## Fe3Ni5 [Pmm2], ε_biax = -0.5% in the (001) plane
PBE results
mean atomic volume: 11 A^3/atom

## cubic strontium titanate [Pm-3m]
revPBE results
remark: doubtful: it includes the strain energy of another functional's geometry
heat of formation: -2.9 eV per atom
experiment: formation enthalpy -398.9 kcal/mol

## TaMoS2Se2 [P3m1]
WC results
electronic density of states near the Fermi level (within about 0.4 eV): 0.354 states/eV per atom

## Y2PdInSn4 [P4/mmm]
PBEsol results
mean atomic volume: 23 A^3/atom

## CdMnSe2 [I-42d]
RPBE results
highest spin magnetic moment among all atomic sites: 4.080 μ_B

## LiIn3 [Pm-3m]
PBEsol results
longitudinal wave speed cL in a polycrystal: 3.001 km s⁻¹
transverse sound velocity vt of the polycrystalline aggregate: 1.429 km s⁻¹
Debye temperature from elastic constants: 169.6 K

## ordered SrHf0.5Zr0.5O3 [I4/m], -1.5% biaxial (001) strain at constant perpendicular cell length
PBE results
average electron effective mass: 0.69 mₑ

## ordered Cd0.5Hg0.5ZrS3 [R32], ε_biax = +1.6% in the (0001) plane
PET-OMAD-S (machine-learned potential) results
energy relative to the unstrained structure: 4.523 meV per atom
mean biaxial stress (tension positive): 2.123 GPa

## Cd4Hg2SSe5 [P3m1], ε_biax = +0.8% in the (11-20) plane
PBE results
relative change in the (11-20) interplanar spacing: -0.861 %

## TiNbCrN3 [P-3m1], P-3m1 chemical order, 33% hetero-pairs
PET-OMat-S (machine-learned potential) results
heat of formation: -1.1 eV per atom

## OsRuAs4 [P2/m], [001] axis strained uniaxially by +1.5%
PBE results
lowest optical-branch frequency at the BZ center (negative for an imaginary mode): 128.9 cm-1

## manganese orthotellurate [R-3], ε_biax = -0.75% in the (11-20) plane
PBEsol results
remark: not the ground state
highest spin magnetic moment among all atomic sites: 4.434 μ_B
energy relative to the unstrained structure: 0.886 meV per atom
mean biaxial stress (tension positive): -1.368 GPa

## ZrMoN2 [P-6m2], -1% biaxial strain in the (10-10) plane
r2SCAN results
electronic density of states near the Fermi level (within about 0.2 eV): 0.395 states/eV per atom
energy relative to the unstrained structure: 3.547 meV per atom
mean biaxial stress (tension positive): -5.131 GPa

## Ga2CO [P3m1]
PBEsol results
electronic density of states near the Fermi level (within about 0.2 eV): 0.123 states/eV per atom

## zinc-blende ZnS [F-43m], ε_biax = -2.4% in the (001) plane
PBE results
average electron effective mass: 0.17 mₑ
experiment: unstrained ZnS (zincblende, F-43m): electron mass 0.3 m_e (298 K)

## ordered PbTe0.5Se0.5 [P4/mmm]
rev-vdW-DF2 results
heat of formation: -0.5 eV per atom

## tetragonal pentamolybdenum trisilicide [I4/mcm], ε_biax = +1% in the (001) plane
AM05 results
mean atomic volume: 14 A^3/atom
experiment: unstrained Mo5Si3 (I4/mcm): volume 14.17 Å³/atom (diffraction)

## Ba2TiRuO6 [P4/mmm], on the lattice of Sr2TiRuO6
r²SCAN+rVV10 results
electronic density of states near the Fermi level (within about 0.2 eV): 0.140 states/eV per atom

## monoclinic sodium manganese dioxide
PBE results
remark: not the ground state
average nearest-neighbor distance at the 4-coordinate Mn site: 1.935 Å

## ordered MoS0.5Se1.5, free-standing 2D crystal, +1.5% uniaxial strain along the shortest lattice vector
PBE results
energy relative to the unstrained structure: 2.258 meV per atom
σ2D (uniaxial, tensile positive): 1.506 N/m

## Fe3Co2Ni [P4/mmm]
PET-OMat-S (machine-learned potential) results
lowest optical-branch frequency at the BZ center (negative for an imaginary mode): 138.0 cm-1

## ordered PbS0.5Se0.5 [P4/mmm], [001] axis strained uniaxially by +3%
BLYP results
remark: without LO-TO splitting
top zone-centre optical mode: 81 cm-1

## cubic strontium stannate [Pm-3m]
r2SCAN results
remark: doubtful: it includes the strain energy of another functional's geometry
energy relative to the Pnma phase: 32.17 meV per atom

## indium monotelluride [C2/m]
PBE0@PBE results
remark: doubtful: the step to a band edge, which was taken from another method's bands, may not hold here
computed Eg^dir: 1.139 eV
experiment: InTe (tetragonal TlSe-type, I4/mcm): band gap 0.4 eV (77 K, scanning tunnelling spectroscopy)